Computed values

With GGA-PBEsol, we obtain for orthorhombic LiGaS₂ in Pmmm a density of 2.716 g/cm³, a mean distance to the nearest neighbour of 2.393 Å, a lattice constant a of 3.386 Å, a lattice constant b of 3.837 Å, a lattice constant c of 6.625 Å and a mean distance from the Ga site to its 4 nearest neighbours of 2.335 Å. When LiGaS2 (Pna21) is measured, the density is 2.94 g/cm³ (calculated X-ray density).
With r²SCAN, we obtain for a two-dimensional structure of HfSn₃Se₆S₂ (+1.5% biaxial strain in its plane) an energy relative to the unstrained cell of 4.626 meV/atom and a mean in-plane stress, positive in tension of 1.198 N/m.
With GGA-PBE, we obtain for rhombohedral LaFeCu₄In in R3̄m a magnetic moment of 0.0 μB per atom.
Calculations on NaCl-type AlSb with LDA yield a density of states within about 0.2 eV of the Fermi level of 0.551 states/eV per atom and a mean Fermi velocity of 8.821 10⁵ m/s.
With GGA-PBEsol, we obtain for monoclinic GeSi₂N₄ in Pm (at 6 GPa) a hole mass (harmonic mean over directions) of 1.138 m_e.
Calculations on orthorhombic HfZr₃S₈ in Pmm2 with revPBE yield a calculated band gap of 0.9 eV.
Calculations on rhombohedral SnCdSSe in R3m with WC (remark: doubtful: the gap is so narrow that the bands may be crossed or inverted) yield a calculated smallest direct gap of 0.471 eV.
Calculations on rhombohedral AuSbS₂ in R3̄m with PET-OMAD-S (machine-learned potential) yield a formation energy of -0.1 eV per atom.
Calculations on monoclinic WGeSi in Cm with SevenNet-0 (machine-learned potential) yield a lowest optical phonon at the zone centre (negative if imaginary) of 63.16 cm⁻¹.
With r²SCAN, we obtain for GeC in P3m1 (-3% biaxial strain in the (0001) plane) a lowest optical phonon at the zone centre (negative if imaginary) of 59.17 cm⁻¹, a mean electronic relative permittivity of 7.335, a long-wavelength refractive index (mean over directions) of 2.708 and a birefringence (extraordinary less ordinary index) of 0.126.
Calculations on hexagonal LaIr₃GeSi in P6/mmm (-1.5% biaxial strain in the (0001) plane) with GGA-PBEsol yield a lattice constant a of 5.519 Å, a lattice constant c of 7.579 Å, a density of 13.56 g/cm³, a mean distance to the nearest neighbour of 2.570 Å, a shortest distance from La to its first shell of neighbours of 3.186 Å and a longest distance from La to its first shell of neighbours of 3.790 Å.
Calculations on wurtzite AlN with GGA-PBEsol yield a lowest optical phonon at the zone centre (negative if imaginary) of 234.4 cm⁻¹.
With GGA-PBEsol, we obtain for Mg8S5Se3 in P3m1 a calculated smallest direct gap of 2.585 eV.
With r2SCAN+D3(BJ), we obtain for γ-GaSe in R3m (+2.4% biaxial strain in the (0001) plane, other dimensions held) an electron effective mass of 0.13 electron masses. Experimentally, unstrained GaSe (hexagonal, P63/mmc) has an electron mass of 1.6 m_e (along c).
Calculations on Mg2Cd3O5 in R3m with GGA-PBE yield a formation energy of -1.6 eV per atom.
With GGA-PBE, we obtain for Nb3CN2 in Pmmn (-3% biaxial strain in the (001) plane) a volume of 11 Å³ per atom.
Calculations on zinc-blende CdTe in F-43m (+0.75% biaxial strain in the (001) plane) with LDA yield a lowest optical phonon at the zone centre (negative if imaginary) of 149.0 cm⁻¹.
Calculations on rhombohedral NaNbS₃ in R3c with MACE-MPA-0+D3(BJ) (machine-learned potential) (remark: doubtful: the cell is unstable against strain in DFT) yield an elastic constant C11 of 79.51 GPa, an elastic constant C12 of 59.14 GPa, an elastic constant C13 of 41.81 GPa, an elastic constant C33 of 66.63 GPa and an elastic constant C44 of -3.32 GPa.
Calculations on HfZrN2 in P-6m2 (-1% uniaxial strain along [0001]) with r²SCAN yield a volume of 12 Å³ per atom.
With r²SCAN, we obtain for NaLaPb2O6 in I-42m a hole mass (harmonic mean over directions) of 0.742 m_e.
Calculations on orthorhombic Bi₃Cu₃Sn₂ in Pmm2 with vdW-DF-C09 (remark: doubtful: it relaxed to a cell whose proportions differ from the given one's by over 8%) yield a formation energy of 0.2 eV per atom.
Calculations on zinc-blende AlP in F-43m (on the lattice of GaP) with GGA-PBEsol (remark: without LO-TO splitting) yield a highest zone-center phonon of 444 cm⁻¹. As measured, unstrained AlP (F-43m) has a zone-centre TO phonon of 54.3 meV.
Calculations on cubic BN in F4̄3m with rev-vdW-DF2 yield an energy relative to the wurtzite structure of -19.01 meV/atom.
With LDA, we obtain for tetragonal MnBr₂ in P4₂/mnm (remark: not the ground state) a largest spin moment on one atom of 4.370 μB. When MnBr2 (CdI2 type, P-3m1) is measured, the ordered moment is 5 μB (for Mn).
Calculations on CsBaI3 in Pnma (-2.25% uniaxial strain along [001]) with r²SCAN yield a lattice constant a of 9.382 Å, a lattice constant b of 5.374 Å, a lattice constant c of 19.95 Å, a density of 4.297 g/cm³, a mean distance to the nearest neighbour of 3.532 Å and a shortest distance from Ba to its first shell of neighbours of 3.407 Å. Measurements on CsBaI3 (phase not stated) find a density of 4.8 g/cm³ (single crystal, Eu-doped).
With GLLB-SC, we obtain for orthorhombic Sn₂Si₃Ge₅ in Imm2 a hole mass (harmonic mean over directions) of 0.091 m_e.
With GGA-PBEsol, we obtain for rhombohedral Sc₃In₂N₅ in R3̄m (+1.6% biaxial strain in the (0001) plane) (remark: doubtful: the differences between the cells may be largely numerical noise or rounding) a hole mass (harmonic mean over directions) of 0.399 m_e.
Calculations on monoclinic ZrTiCl₈ in P2 (+1.5% biaxial strain in the (001) plane) with r2SCAN+D3(BJ) yield an energy relative to the unstrained cell of 0.838 meV/atom and a mean in-plane stress, positive in tension of 0.576 GPa.
With GGA-PBEsol, we obtain for spinel ZnIn₂O₄ (+1% uniaxial strain along [110]) a density of 6.665 g/cm³, a mean distance to the nearest neighbour of 2.070 Å, a shortest distance from O to its first shell of neighbours of 2.022 Å, a longest distance from O to its first shell of neighbours of 2.189 Å and a mean transverse strain of -0.317 %.
Calculations on hexagonal RuN in P6̄2m (on the lattice of TaN) with revPBE yield a density of states within about 0.2 eV of the Fermi level of 1.072 states/eV per atom, a spin polarisation near the Fermi level of 5.56 % and a largest spin moment on one atom of 0.398 μB.
Calculations on B4 ZnO (at 20 GPa) with GGA-PBE yield a volume of 11 Å³ per atom. In experiments on ZnO (P63mc) at ambient pressure, the volume is 11.90 Å³/atom (293 K, diffraction).
With PBE0, we obtain for hexagonal K₃Bi in P6₃/mmc a calculated band gap of 1.1 eV.